Lu6NbO14Ta (space group C2/m, No. 12) / HSE06@PBE / calculated electronic band gap 5.05 eV
Al8As3P4Sb (space group R3m, No. 160) / HSE06@PBE / calculated electronic band gap 1.47 eV
Tl2ClI (space group Amm2), sheet, 3 layers / HSE06@PBE / calculated electronic band gap 1.94 eV
(1 0 0)-oriented GePt2Si surface (space group Pmn21, No. 31), 7.2 Å film / revPBE / calculated electronic band gap 0.00 eV
MnNiTe2 (space group P-3m1, No. 164) / DFT (PBEsol) / calculated electronic band gap 0.00 eV
gallium(II) sulfide (space group R-3m, No. 166) / LDA (VWN) / calculated electronic band gap 1.35 eV [expt.: GaS (3-layer polytype, R-3m): band gap 2.55 eV (film, room-temperature photoluminescence)]
SnSi3CGe3 (space group Cm), (010) surface, 3.8 Å film / rev-vdW-DF2 / calculated electronic band gap 0.71 eV
HfZr3Si2N8 (space group Pm) / PBE0@PBE / calculated electronic band gap 3.69 eV
MgCdCl4 (space group C2/m), sheet, 2 layers / DFT (LDA) / calculated electronic band gap 3.79 eV
(1 0 0)-oriented Pb5Se3Te2 surface (space group C2/m, No. 12), 12.9 Å film / GLLB-SC / calculated electronic band gap 1.54 eV
CdGaInSe4 (space group P222, No. 16) / HSE06@PBE / calculated electronic band gap 1.70 eV
Ga2SeTe (space group R3m, No. 160), nanosheet, 2 layers / PBE0@PBE / calculated electronic band gap 2.25 eV [expt.: GaTe0.5Se0.5 (alloy, monoclinic, C2/m): band gap 1.8 eV (nanostructure, photoluminescence)]